DFT results

galena (lead(II) sulfide) by DFT (LDA) -> average volume per atom 25 Å³/atom; vs observed: volume = 25.86 Å³/atom (120 K, diffraction)
TiS₂ (titanium(IV) sulfide), 2D slab by DFT (LDA) (remark: without LO-TO splitting) -> highest phonon wavenumber at q = 0 (without LO–TO splitting) 389 cm^-1
InScSTe₂, 2D slab, in-plane εxx = εyy = -2% by DFT (LDA) (remark: doubtful) -> electron affinity (EA) 4.7 eV
MoTe₂ (molybdenum ditelluride), 2D slab by PW91 -> theoretical smallest direct gap 1.063 eV
Li₂Ni₃VO₈ (P2/c) by PBE+U -> maximum local spin moment 1.180 μ_B
ScCu (Pm3̄m), lattice fixed to that of ScAg by DFT-PBEsol -> compression modulus 47 GPa
ordered Hg₀.₈Zn₀.₂Se (I4̄m2) by PBE+D3 -> average volume per atom 29 Å³/atom
GeC₃ (P4̄m2) by GFN1-xTB (tight binding) -> VRH shear modulus G 201.1 GPa, Hill-averaged Young's modulus 490.5 GPa, C11 553.7 GPa, C12 100.9 GPa, C13 185.5 GPa